First-principles data

Task: estimate the rVV10 result for C22H8NiO6S12 (space group P21/c).
Answer: average volume per atom 14.1 Å³ per atom
In the lab, C22H8NiO6S12 (P21/c) shows a volume of 14.38 Å³/atom (290 K, diffraction).

Q: What does HSE give for Ba2Mo2PO5 (space group P4/mmm)?
A: The average volume per atom is 14.4 Å³ per atom.

Q: What does BKS (force field) give for low quartz (silica)?
A: The relative total energy (I41/amd phase taken as zero) is -230.7 meV atom⁻¹.

Q: What does GGA-PBEsol give for LaCoNb2O7Br (space group P4/mmm) (+1.5% (001) biaxial strain, out-of-plane dimension fixed)?
A: The magnetic moment is 0.25 μB per atom.

Task: estimate the PET-MAD-S 1.6 (machine-learned potential) result for Rb2MgHgF6 (space group Fm-3m).
Answer: compression modulus 66 GPa

Q: What does MVS give for Fe4PdAl5 (space group P4/mmm)?
A: The density of states within about 0.2 eV of the Fermi energy is 1.019 states/eV per atom, the spin polarisation in the vicinity of the Fermi level is -68.91 % and the maximum site-projected spin moment is 2.315 μB.

Q: What does HSE give for Hf2CoN2 (space group I4/mmm) (remark: doubtful)?
A: The maximum site-projected spin moment is 1.127 μB.

Q: What does HSE give for Sr4Ir4Ga2PbGe (space group I4mm) (remark: doubtful: it includes the strain energy of another functional's geometry)?
A: The formation energy per atom is -0.54 eV per atom.